Calculated properties

VHfS4 (R-3m, No. 166) by PBE => near-Fermi-level density of states (DOS, window half-width ≈ 0.2 eV) 0.447 states/eV per atom, near-EF spin polarization 65.28 %, largest local spin magnetic moment μ_spin 1.652 μB
NbTiHf2N4 (R3m, No. 160), -2% biaxial strain in the (0001) plane by PBEsol => near-Fermi-level density of states (DOS, window half-width ≈ 0.2 eV) 0.336 states/eV per atom, mean in-plane stress σ∥ (positive = tensile) -10.38 GPa
hafnium mononitride (Fm-3m, No. 225), on the lattice of TiN by LDA (remark: without LO-TO splitting) => highest Γ-point phonon frequency 732 cm^-1
Bi2Al4O9 (Pbam), +2% biaxial strain in the (001) plane by PET-OMAD-S (machine-learned potential) => atomic volume 12.3 Å³ per atom [lab value: unstrained Bi2Al4O9 (Pbam): volume 11.90 Å³/atom (diffraction)]
MgSnBi2 (R3m) by LDA => calculated band gap Eg 0.00 eV
CuPt-ordered In2AsSb (R3m) by PBE => lattice parameter a 4.536 angstrom, c-axis lattice parameter 22.24 angstrom, D_calc 5.358 g/cm3, mean nearest-neighbor separation 2.731 angstrom
In2GaAlS6 (R3), R3 order with 62% unlike pairs by PBEsol => E_f -0.68 eV per atom
InN (F-43m) by PBEsol => transverse elastic wave velocity in the polycrystal 2.768 km/s, elastic Debye temperature θD 371.1 K [lab value: InN (wurtzite, P63mc): Debye temperature 660 K (calorimetric, calorimetry)]
Ru2FePb (Fm-3m) by SevenNet-l3i5 (machine-learned potential) => lowest Γ-point phonon frequency excluding acoustic modes (imaginary reported as negative) 96.28 cm^-1
m-zirconium dioxide by PBE => atomic volume 12.0 Å³ per atom [lab value: volume 11.74 Å³/atom (diffraction)]
PbSr (Cmcm, No. 63) by r2SCAN => near-Fermi-level density of states (DOS, window half-width ≈ 0.2 eV) 0.359 states/eV per atom, mean Fermi velocity ⟨vF⟩ 5.146 10⁵ m/s
fluorite-type Ga2Pt (Fm-3m, No. 225), on the lattice of AuGa2 by rev-vdW-DF2 => near-Fermi-level density of states (DOS, window half-width ≈ 0.2 eV) 0.459 states/eV per atom, mean Fermi velocity ⟨vF⟩ 8.586 10⁵ m/s
chromium sulfur bromide, two-dimensional crystal by PBE => EA 5.05 eV
NbPbBa2O6 (P4/mmm, No. 123) by MACE-MPA-0 (machine-learned potential) => second-order elastic constant C44 42.85 GPa, ν_VRH 0.298, longitudinal wave velocity of the polycrystalline aggregate 5.193 km/s, transverse elastic wave velocity in the polycrystal 2.787 km/s, elastic Debye temperature θD 365.2 K
Al2GaIn2P5 (Cm, No. 8) by GFN1-xTB (tight binding) => atomic volume 23.3 Å³ per atom
ZrYCl2, two-dimensional crystal, +3.6% biaxial strain in its plane by PET-MAD-S 1.6 (machine-learned potential) => strain energy Es 20.67 meV per atom, average in-plane stress (tensile positive) 3.062 N/m
dihafnium sulfide (P63/mmc, No. 194), at 8 GPa by PBE => atomic volume 18.4 Å³ per atom
InScO3 (Pm-3m, No. 221) by PBEsol => near-Fermi-level density of states (DOS, window half-width ≈ 0.2 eV) 0.518 states/eV per atom, Hill shear modulus 40.43 GPa, E_VRH 110.6 GPa, second-order elastic constant C11 260.6 GPa, second-order elastic constant C12 78.03 GPa, second-order elastic constant C44 21.75 GPa
ilmenite-type manganese metagermanate (R-3, No. 148), +1% uniaxial strain along [0001] by PBEsol (remark: doubtful) => hole conductivity effective mass (directional harmonic mean) 2.402 m₀
PbHfMgSrO6 (Pmm2, No. 25), on the lattice of SrMgHfTiO6 by PBEsol (remark: doubtful) => hole conductivity effective mass (directional harmonic mean) 1.232 m₀
Ga2InAs2Sb (P3m1, No. 156), +1% biaxial strain in the (10-10) plane by LDA => strain energy Es 1.829 meV per atom, mean in-plane stress σ∥ (positive = tensile) 1.182 GPa
Pb5SSe4 (Immm), +3.6% uniaxial strain along [001] by r2SCAN => lattice parameter a 4.252 angstrom, b lattice parameter 6.130 angstrom, c-axis lattice parameter 22.48 angstrom, D_calc 7.843 g/cm3, mean nearest-neighbor separation 3.054 angstrom, shortest S–X distance (X in the first shell) 3.026 angstrom
In2NSb (P3m1, No. 156), on the lattice of In2NAs by PBE => near-Fermi-level density of states (DOS, window half-width ≈ 0.2 eV) 0.299 states/eV per atom
SnCu4FeTb (Pnma, No. 62) by PBE => E_f -0.15 eV per atom